DFT results

When BiNaS2 (alloy, Fm-3m) is measured, the band gap is 1.4 eV (nanostructure, optical absorption). Within GW (G₀W₀@PBE), rhombohedral BiNaS2 [R-3m] is found to have a theoretical min. direct gap of 2.287 eV.

Co8SiN [P-42m] was studied in DFT-PBEsol (remark: doubtful), where its total magnetic moment per atom equals 0.76 Bohr magnetons per atom.

Cu3Al [P4/mmm] (-1.5% uniaxial strain along [001]) was studied in DFT-PBE, where its cell volume per atom equals 12.6 Å³ per atom.

Experimentally, Pb2O3 (P21/c) has a volume of 15.28 Å³/atom (diffraction). Pb2O3 [Cmcm] was studied in PBE+D3, where its cell volume per atom equals 15.9 Å³ per atom.

Within PET-OMAD-S (machine-learned potential), tetragonal Y6AlC2Pb [P4/mmm] is found to have a cell volume per atom of 22.8 Å³ per atom.

Within GFN1-xTB (tight binding), orthorhombic B2NP [Pmm2] (remark: doubtful) is found to have a theoretical energy band gap of 0.88 eV.

Within DFT-r2SCAN, BaSrZr2O6 [Fm-3m] (on the lattice of BaCaZr2O6) is found to have a wavenumber of the lowest-lying optical phonon at the Brillouin zone centre (negative if imaginary) of -144.3 cm-1.

Within DFT-r2SCAN, hexagonal Al5GaN6 [P-6m2] is found to have an a-axis length of 3.295 Å, a lattice constant c of 12.69 Å, a D_calc of 4.017 g/cm³ and a mean NN distance of 1.903 Å.

Experiment gives unstrained ZnGeAs2 (I-42d) a band gap of 1.15 eV. chalcopyrite ZnGeAs2 [I-42d] (-1.5% biaxial strain in the (110) plane, other dimensions held) was studied in HSE06@PBE, where its theoretical min. direct gap equals 1.105 eV.

Within MACE-MPA-0 (machine-learned potential), tetragonal Zn2AgOH3 [P4/mmm] (remark: without LO-TO splitting) is found to have a highest Γ-point phonon frequency of 922 cm-1.

Hf2Zr2C3N [R-3m] (-0.5% biaxial strain in the (0001) plane) was studied in PET-OMat-S (machine-learned potential), where its strain-induced change in total energy equals 0.980 meV/atom and its average in-plane stress (tensile positive) equals -2.527 GPa.

Within DFT (LDA), MnCrAl2 [Fm-3m] (on the lattice of MnCrGa2) is found to have a density of states within about 0.2 eV of the Fermi energy of 0.721 states/eV per atom, an average Fermi velocity of 3.224 10⁵ m/s, a DOS spin polarization near EF of -44.14 % and a largest on-site spin moment of 2.137 Bohr magnetons.

Within PET-MAD-S 1.6 (machine-learned potential), trigonal Al3NP2 [P3m1] (in the unit cell of Ga3NP2) is found to have an elastic stiffness constant C44 of 52.45 GPa, a ν_VRH of 0.262, a polycrystalline P-wave velocity of 8.027 km/s, a S-wave velocity of the polycrystalline material of 4.556 km/s and a Debye temperature from elastic constants of 584.8 K.

orthorhombic ordered GeS0.5Se0.5 [Pmn21] was studied in rev-vdW-DF2, where its a-axis length equals 3.787 Å, its b equals 10.82 Å, its lattice constant c equals 4.357 Å, its D_calc equals 4.769 g/cm³, its mean NN distance equals 2.514 Å and its minimum distance from S to its nearest neighbors equals 2.444 Å.

Within DFT-r2SCAN, hexagonal WHfN2 [P-6m2] (remark: doubtful: it includes the strain energy of another functional's geometry) is found to have a formation enthalpy of -1.06 eV atom⁻¹.

Within PBE+U, triclinic ZrMnSiO5 [P-1] is found to have a cell volume per atom of 13.4 Å³ per atom.

Within PBE+D3(BJ), monoclinic VGaS2Se2 [Pm] is found to have a formation enthalpy of -0.55 eV atom⁻¹.

InGaN2 [P3m1] (-1% uniaxial strain along [11-20]) was studied in DFT-PBEsol, where its strain-induced change in total energy equals 0.853 meV/atom and its tension-positive uniaxial stress equals -1.974 GPa.

Within DFT-PBEsol, cubic CoSbS [P213] (ε_biax = -0.8% in the (001) plane) is found to have an average electron effective mass of 5.03 m₀.

In experiments on unstrained BeO (bromellite, P63mc), the highest zone-centre phonon is 1097 cm⁻¹ (Raman). Within DFT-PBE, BeO [P42/mnm] (+2% biaxial strain in the (001) plane) (remark: without LO-TO splitting) is found to have a highest Γ-point phonon frequency of 943 cm-1.

tetragonal H4Pb2CuO4Cl2 [P4mm] (ε_biax = +2% in the (001) plane) was studied in DFT-PBEsol, where its largest on-site spin moment equals 0.607 Bohr magnetons, its strain-induced change in total energy equals 2.963 meV/atom and its average in-plane stress (tensile positive) equals 1.827 GPa.

rhombohedral ordered In0.2Ga0.8P0.4Sb0.6 [R3m] was studied in DFT-r2SCAN (remark: doubtful: it includes the strain energy of another functional's geometry), where its formation enthalpy equals -0.27 eV atom⁻¹.

Within DFT-PBEsol, monoclinic K6Si2O7 [P21/c] (uniaxial strain ε = +0.8% along [010]) is found to have a strain-induced change in total energy of 0.215 meV/atom and a tension-positive uniaxial stress of 0.490 GPa.

Within DFT-r2SCAN, perovskite SnCdO3 (uniaxial strain ε = +1.5% along [010]) is found to have a cell volume per atom of 12.3 Å³ per atom.